With DFT-LDA, we obtain for Co6 Ta1 Ti1 (P4/mmm) a minimum optical phonon frequency ω_min at the Γ point (imaginary modes negative) of 146.2 cm^-1.
With SevenNet-l3i5 (machine-learned potential), we obtain for rock salt TiN (Fm-3m) (uniaxial strain ∥ [001]: -2%) an energy relative to the unstrained structure of 5.325 meV per atom and an applied uniaxial stress (σ > 0 for tension) of -9.266 GPa.
Calculations on Al2 B1 Ga2 P5 (R3m) with PET-OMat-S+D3(BJ) (machine-learned potential) yield a Debye temperature from elastic constants of 503.3 K.
With RPBE, we obtain for Nb1 S3 Se2 Ta2 Te3 W1 (P3m1) ((0001) biaxial strain, ε = -3%) a calculated VBM–CBM gap of 0.00 eV.
With GGA-PBEsol, we obtain for La1 Te1 (Fm-3m) (lattice parameters set to LaSe values) an average nearest-neighbor distance of 3.011 Å and an average distance from the Te site to its 6 nearest neighbors of 3.011 Å.
With PW91, we obtain for Al1 Ga2 In1 O6 (R3) a directional harmonic mean hole mass ⟨1/mh*⟩⁻¹ of 1.642 m_e.
With GGA-PBE, we obtain for Cu1 O3 Ta1 (R-3c) an E_form of -2.02 eV/atom.
With GGA-PBEsol, we obtain for Cd1 Mn2 Te3 (P3m1) (+2% axial strain along [0001] at fixed cross-section) a magnetization M of 0.00 Bohr magnetons per atom.
Calculations on C1 Hf1 N1 Zr1 (R3m) ((0001) biaxial strain, ε = -2.25%) with PET-OMAD-S (machine-learned potential) yield an atomic volume of 11.7 Å3/atom.
Calculations on Sr2HfZrO6 (Pmm2) with MACE-MPA-0 (machine-learned potential) yield a minimum optical phonon frequency ω_min at the Γ point (imaginary modes negative) of 44.58 cm^-1.
Experimentally, Hf1 O4 Ti1 (Pbcn) at ambient pressure has a density of 7.21 g/cm³. With r²SCAN, we obtain for Hf1 O4 Ti1 (Pmn21) (at p = 20 GPa) a cell parameter a of 3.046 Å, a lattice constant b of 9.273 Å, a c of 4.472 Å, a ρ of 7.636 g/cc and an average nearest-neighbor distance of 1.946 Å.
Calculations on Al2 O6 Sr1 Ti1 (R32) (at p = 7.5 GPa) with r²SCAN (remark: doubtful) yield an electron effective mass m* of 2.26 m_e.
Calculations on Al1 In1 N6 Sc4 (C2/m) with DFT-LDA yield an electron effective mass m* of 0.46 m_e.
Experiment gives YTaO4 (C2/c) a band gap of 5.0 eV (transmittance). Calculations on M-type YTaO4 with r²SCAN yield a calculated VBM–CBM gap of 4.59 eV.
Calculations on Mo1 N2 Zr1 (P-6m2) ((0001) biaxial strain, ε = +0.5%) with PET-OMAD-S (machine-learned potential) yield an energy relative to the unstrained structure of 0.997 meV per atom and a mean biaxial stress (tension positive) of 2.504 GPa.
With PBE+D3(BJ), we obtain for Pt4S3Se3Te2 (Pm) (+4.5% uniaxial strain along [100], other dimensions held) an energy relative to the unstrained structure of 5.921 meV per atom and an applied uniaxial stress (σ > 0 for tension) of 1.951 GPa.
With PBE+D3(BJ), we obtain for Mo1 S8 W3 (Imm2) a cell parameter a of 3.153 Å, a lattice constant b of 24.23 Å, a c of 5.461 Å, a ρ of 7.198 g/cc, an average nearest-neighbor distance of 2.404 Å and a shortest Mo–X distance (X in the first shell) of 2.401 Å.
Calculations on O6 Pb2 Sn1 Ti1 (P4/mmm) (at p = 15 GPa) with GGA-PBE yield a cell parameter a of 3.952 Å, a c of 7.860 Å, a ρ of 9.156 g/cc, an average nearest-neighbor distance of 2.104 Å, a shortest O–X distance (X in the first shell) of 1.896 Å and a largest O–ligand distance in the first coordination shell of 2.035 Å.
With GGA-PBE, we obtain for ε-FeSi-type NiSi (uniaxial strain ∥ [110]: +3%) (remark: doubtful) a largest Si–ligand distance in the first coordination shell of 2.480 Å.
Calculations on Cd3 Mg3 Se1 Te5 (P3m1) with PET-MAD-S 1.6 (machine-learned potential) (remark: without LO-TO splitting) yield a highest optical phonon frequency at Γ of 307 cm^-1.
Calculations on a sheet of WMoO6 (+1.5% biaxial strain in its plane) with RPBE yield an energy relative to the unstrained structure of 5.952 meV per atom and an avg. in-plane σ2D (tension > 0) of 3.592 N/m.
Calculations on O6 Sn1 Sr2 Zr1 (P4mm) with GGA-PBE yield an E_form of -2.71 eV/atom.
With r²SCAN, we obtain for O3 Y2 (P21/m) ((010) biaxial strain, ε = +1.5%) a largest O–ligand distance in the first coordination shell of 2.749 Å and an ε⊥ (normal to the (010) plane) of -0.765 %.
Calculations on Ba2TiTaO6 (P4/mmm) (+0.8% uniaxial strain along [001]) with revPBE yield an atomic volume of 13.9 Å3/atom.
Calculations on S1 Se1 Sn2 (Cm) with revPBE+SOC (remark: doubtful: it includes the strain energy of another functional's geometry) yield an energy difference ΔE with respect to the Pmn21 ordered configuration of -0.282 meV per atom.
With PET-OMat-S (machine-learned potential), we obtain for Cd1 Cu1 S2 (P-4m2) a G_Hill of 13.97 GPa, a Hill Young's modulus EH of 39.09 GPa, a stiffness matrix element C11 of 94.05 GPa, a stiffness matrix element C12 of 41.25 GPa, a stiffness matrix element C13 of 60.18 GPa and a stiffness matrix element C33 of 70.06 GPa.
With SevenNet-0 (machine-learned potential), we obtain for La2NbVO8 (I-4) (remark: without LO-TO splitting) a highest optical phonon frequency at Γ of 800 cm^-1.
Calculations on Zn2SeTe (R3m) (-2% uniaxial strain along [0001]) with GGA-PBEsol yield a minimum optical phonon frequency ω_min at the Γ point (imaginary modes negative) of 42.92 cm^-1.
Calculations on Li1 O2 V1 (R3m) with GGA-PBE (remark: doubtful) yield a near-Fermi-level density of states (DOS, window half-width ≈ 0.2 eV) of 0.545 states/eV per atom and an average electron speed at the Fermi level of 2.679 10⁵ m/s.
With GGA-PBEsol, we obtain for As1 Ba2 Nb1 O6 (P4/mmm) a near-Fermi-level density of states (DOS, window half-width ≈ 0.2 eV) of 0.062 states/eV per atom.
Calculations on pre-perovskite PbTiO3 (I4/m) (under biaxial strain of +2% in the (110) plane, other dimensions fixed) with GGA-PBEsol yield a directional harmonic mean hole mass ⟨1/mh*⟩⁻¹ of 1.078 m_e, an energy relative to the unstrained structure of 6.179 meV per atom and a mean biaxial stress (tension positive) of 3.615 GPa.
When Bi2SeTe2 (R-3m) is measured, the formation enthalpy is -101.6 kJ/mol (powder, 298 K, EMF of concentration cells). With MACE-MPA-0 (machine-learned potential), we obtain for kawazulite (Bi2SeTe2) (remark: doubtful: it includes the strain energy of another functional's geometry) an E_form of -0.33 eV/atom.